Calculated properties

- PtS [P6₃mc]: PET-OMat-S (machine-learned potential) volume 19.2 Å3/atom; vs measured: PtS (P42/mmc): volume = 18.36 Å³/atom (diffraction)
- HfNi3 [Pmmn]: SevenNet-l3i5 (machine-learned potential) volume 13.0 Å3/atom
- Ca₃PdGa₃Ge₂ [P6̄2m]: r2SCAN volume 20.3 Å3/atom
- Si [Ia-3], +1.2% uniaxial strain along [001]: MS0 volume 18.4 Å3/atom; vs measured: unstrained Si (Ia-3): volume = 18.26 Å³/atom (diffraction)